First-principles data

Formula & Space group & Case & Method & Remark & Result & lab value \\
\hline
hcp holmium & P6₃/mmc, #194 & - & revPBE & - & shear modulus (isotropic average) 27.9 GPa; polycrystalline Young's modulus E 68.1 GPa; isotropic Poisson's ratio 0.223; elastic stiffness c11 78.4 GPa; elastic stiffness c12 23.4 GPa; elastic stiffness c13 20.6 GPa & shear modulus 26.3 GPa (hcp, 300 K), Young's modulus 65.2 GPa (single crystal, Hill average of measured single-crystal constants), Poisson's ratio 0.255 (hcp), C11 76.5 GPa (hexagonal, single crystal, 298 K), C12 24.8 GPa (hcp, single crystal, 300 K), C13 21 GPa (single crystal) \\
tetragonal yttrium tetraboride & P4/mbm, #127 & - & DFT (r2SCAN) & - & a 7.104 Å; c 4.017 Å & a = 7.086, c = 4.012 Å (tetragonal) \\
tetragonal thulium nickel borocarbide & I4/mmm, #139 & - & revTPSS & - & mean atomic volume 10.4 Å^3/atom & - \\
rhombohedral chromium(III) bromide & - & - & r²SCAN+rVV10 & the highest of several in any direction; with HSE06's ε∞ & LO phonon frequency at Γ 314 cm^-1 & - \\
rhombohedral CuSiO₃·H₂O & R3̄, #148 & - & vdW-DF2 & - & a 14.933 Å; c 7.968 Å & a = 14.566, c = 7.778 Å (dioptase, single crystal, X-ray diffraction) \\
rhombohedral BFO & - & - & vdW-DF2 & - & shear modulus (isotropic average) 22.2 GPa; polycrystalline Young's modulus E 61.0 GPa; isotropic Poisson's ratio 0.376; elastic stiffness c11 175 GPa; elastic stiffness c12 94.6 GPa; elastic stiffness c13 33.2 GPa & C11 215 GPa (by acoustic pump-probe spectroscopy, on a single crystal) \\
rocksalt potassium fluoride & - & - & r²SCAN+rVV10 & - & mean atomic volume 18.4 Å^3/atom & volume 19.11 Å³/atom (diffraction) \\
monoclinic potassium disilicate & Cc, #9 & - & BEEF-vdW & - & mean atomic volume 16.0 Å^3/atom & volume 15.15 Å³/atom (150 K, diffraction) \\
orthorhombic manganese(II) orthosilicate & Pnma, #62 & - & PBE+D3 & D3 may have made this false; in its own antiferromagnetic order & net magnetization 0.00 μB/atom & - \\
kesterite CZGS & I4̄, #82 & - & r²SCAN+D3 & - & calculated band gap Eg 1.09 eV & band gap 2.11 eV (10 K, optical transmission) \\
Tl3AsS4 & Pnma & - & rVV10 & - & ΔEf -0.32 eV/atom & - \\
orthorhombic bismuth trisulfide & - & geometry optimized at the r²SCAN+rVV10 level & r²SCAN with spin-orbit coupling & by independent particles and with the shift to HSE06's gap, at long wavelengths & index of refraction (n) 3.62; Δn 0.369 & - \\
tetragonal Sm₂Ti₂O₅S₂ & I4/mmm, #139 & - & HSE06+D3 & - & a 3.775 Å; c 22.775 Å & a = 3.819, c = 22.964 Å (diffraction) \\
orthorhombic molybdenum diiodide & Cmce, #64 & - & HSE06+D3 & - & net magnetization 0.00 μB/atom & - \\
orthorhombic BaFeF₄ & Cmc2₁, #36 & - & HSEsol & - & a 4.226 Å; b-axis length 14.851 Å; c 5.673 Å & a = 4.24, b = 14.873, c = 5.834 Å (diffraction, on the paper's own axes) \\
tetragonal RbSn₂Br₅ & I4/mcm, #140 & - & DFT (r2SCAN) & - & ΔEf -1.16 eV/atom & - \\
α-vanadia & Pmmn, #59 & - & r²SCAN0 & - & a 3.529 Å; b-axis length 11.340 Å; c 4.431 Å & a = 3.564, b = 11.512, c = 4.368 Å (292 K, diffraction, on the paper's own axes) \\
tetragonal mercury(I) fluoride & I4/mmm, #139 & - & r²SCANh & - & a 3.668 Å; c 10.957 Å & a = 3.673, c = 10.884 Å \\
orthorhombic YCu₂ & Imma, #74 & - & vdW-DF3-opt2 & - & a 4.256 Å; b-axis length 6.778 Å; c 7.305 Å & a = 4.308, b = 6.891, c = 7.303 Å (diffraction, on the paper's own axes) \\
rhombohedral caesium germanium iodide & R3m, #160 & - & BLYP & it relaxed far from the starting structure & a 8.781 Å; c 12.987 Å & a = 8.358, c = 10.61 Å (293 K, diffraction) \\
Ca12Al14O33 & I-4 & - & vdW-DF-cx & - & mean atomic volume 14.6 Å^3/atom & - \\
KSb & P21/c & - & AM05 & - & ΔEf -0.41 eV/atom & formation enthalpy -82.42 kJ/mol (298.15 K, National Bureau of Standards selected value) \\
tetragonal molybdenum disilicide & - & - & DFT (PBE) & - & a 3.217 Å; c 7.873 Å & a = 3.2, c = 7.85 Å (tetragonal) \\
low-temperature argyrodite Ag₈SnSe₆ & - & - & HSE06, corrected for spin-orbit coupling & it relaxed far from the starting structure & calculated min. direct gap 0.70 eV & optical gap 0.83 eV (β', 295 K, absorption edge) \\